TiO₂(B), [001], [010] shear strain component = +4.5% by PBEsol+DMFT => maximum PM-phase persistent d-shell moment 0.025 Bohr magnetons, max. instantaneous d moment 1.175 Bohr magnetons
Zr4C2PSe (P-6m2), on the lattice of Ti4C2PSe by r²SCAN => elastic tensor component C33 618.3 GPa, elastic tensor component C44 289.2 GPa, Poisson's ratio νH in the Hill approximation 0.295, polycrystalline longitudinal sound velocity 8.855 km s⁻¹, transverse elastic wave velocity in the polycrystal 4.772 km s⁻¹, θD from the mean sound velocity 674.6 K
monoclinic SnIn₂GeSe₄ (P2/m, #10) by WC => density of states N(E) averaged over approximately EF ± 0.2 eV 0.445 states/eV per atom
orthorhombic CF₄ (Cmc2₁, #36), under 3 GPa pressure by HSE06+D3 => theoretical min. direct gap 12.34 eV
A15 V3Ge (Pm-3n), +1.12% shear strain between [001] and [110] by HSE => theoretical band gap Eg 0.00 eV [lab value: unstrained V3Ge (Pm-3n): band gap = 0 eV (a metal, no gap)]
tetragonal CuNa₂PS₄ (I4̄2m, #121) by HSE => lowest photon energy hν with α ≥ 10 μm⁻¹ 3.009 eV, optical reflectance for 589 nm light 18.01 %, real refractive index (589 nm) 2.475, 589 nm extinction coefficient 0.000, real refractive index (193 nm) 2.082, 193 nm extinction coefficient 1.174
rhombohedral In₂AgAu₂Co (R3m, #160) by r²SCAN => V/N 21.1 Å^3/atom
tetragonal Pd₁₂MnHf₃ (P4/mmm, #123) by LDA => density of states N(E) averaged over approximately EF ± 0.4 eV 0.341 states/eV per atom, spin polarisation near the Fermi level 14.26 %, maximum site-projected spin moment 3.914 Bohr magnetons
Li4SiGeS6 (P1) by LDA => theoretical min. direct gap 2.609 eV
tetragonal Nb₂ZrN (P4/nmm, #129) by HSE12s => V/N 15.2 Å^3/atom
triclinic C₁₄N₂H₆TeSe (P1, #1) by r2SCAN+D4 (remark: doubtful) => reciprocal of the direction-averaged inverse hole effective mass 0.520 m₀
tetragonal Ag₆CaSi₂ (P4/mmm, #123) by HSE (remark: doubtful) => transverse elastic wave velocity in the polycrystal 2.072 km s⁻¹, θD from the mean sound velocity 260.8 K
orthorhombic Ga₆Ba (Cmcm, #63) by PET-OMAD-S (machine-learned potential) => formation enthalpy -0.29 eV/atom
tetragonal Al₂Co₃Cu (P4/mmm, #123) by r²SCAN (remark: doubtful: it relaxed to a cell whose proportions differ from the given one's by over 8%) => V/N 11.7 Å^3/atom
tetragonal CaRb₂F₂I₂ (I4/mmm, #139) by r²SCAN => bulk modulus 21 GPa
orthorhombic Sn₂Mn₃ (Pnma, #62), -1.5% (001) biaxial strain by HSE12 => magnetization M 2.54 μB/atom
trigonal RhMgF₆ (P3, #143) by SevenNet-0 (machine-learned potential) => Voigt–Reuss–Hill shear modulus 20.53 GPa, VRH-averaged elastic modulus E 46.40 GPa, Γ-point frequency of the computational cell's topmost phonon branch 621.9 cm⁻¹, total energy with respect to the R3̄-ordered phase 55.39 meV per atom, Poisson's ratio νH in the Hill approximation 0.130, polycrystalline longitudinal sound velocity 3.632 km s⁻¹
cubic Zn₇Ta (Fm3̄m, #225) by r²SCAN => density of states N(E) averaged over approximately EF ± 0.2 eV 0.252 states/eV per atom
monoclinic C₉H₆CrO₃ (P2₁/m, #11), under 3 GPa pressure by rVV10 => theoretical min. direct gap 2.923 eV
hexagonal SnInAg₆ (P6̄m2, #187) by r²SCAN => formation enthalpy -0.01 eV/atom
tetragonal Gd₂Ba₃Se₆ (I4/mmm, #139) by DD-PBE0 => theoretical band gap Eg 2.26 eV
hexagonal InPtU (P6̄2m, #189), +4.5% (101̄0) biaxial strain by r²SCAN => density of states N(E) averaged over approximately EF ± 0.2 eV 1.016 states/eV per atom, spin polarisation near the Fermi level 49.96 %, maximum site-projected spin moment 2.469 Bohr magnetons
tetragonal Hg₂GeSiP₄ (I4̄, #82) by GGA-PBEsol => theoretical min. direct gap 0.629 eV
monoclinic C₁₄H₂₄N₂NiO₁₅P₄ (C2/c, #15) by rVV10 => maximum site-projected spin moment 1.592 Bohr magnetons
trigonal PtRb₂C₆N₆ (P3̄1m, #162) by r²SCAN => reciprocal of the direction-averaged inverse hole effective mass 4.753 m₀, Voigt–Reuss–Hill shear modulus 3.96 GPa, VRH-averaged elastic modulus E 10.92 GPa, elastic tensor component C11 19.07 GPa, elastic tensor component C12 13.73 GPa
wurtz-stannite GaCd₂AgS₄, under uniaxial strain of -1.2% in the [001] direction by PET-OMAD-S+D3(BJ) (machine-learned potential) => V/N 22.1 Å^3/atom [lab value: unstrained GaCd2AgS4 (Pmn21): volume = 23.30 Å³/atom (293 K, diffraction)]
Li3SbO4 (P-43n) by LDA => theoretical min. direct gap 2.389 eV
rhombohedral Ga₃InBAs₅ (R3m, #160), under 2 GPa pressure by GFN1-xTB (tight binding) => V/N 21.4 Å^3/atom
Mn13Fe3 (Amm2), +2.4% biaxial strain in the (100) plane by r²SCAN (remark: doubtful: it relaxed to a cell whose proportions differ from the given one's by over 8%) => density of states N(E) averaged over approximately EF ± 0.4 eV 0.724 states/eV per atom, spin polarisation near the Fermi level -54.77 %, maximum site-projected spin moment 3.809 Bohr magnetons, strain energy per atom 1.228 meV per atom, mean in-plane normal stress in the tension-positive convention -1.066 GPa
rhombohedral Ga₅NAs₃Sb (R3m, #160) by HSE (remark: doubtful: it includes the strain energy of another functional's geometry) => formation enthalpy -0.18 eV/atom
cubic TlLa₃ (Pm3̄m, #221) by PET-OMat-S (machine-learned potential) => formation enthalpy -0.24 eV/atom
tetragonal SnCd₂SiP₄ (I4̄, #82) by SCAN0 => theoretical band gap Eg 2.82 eV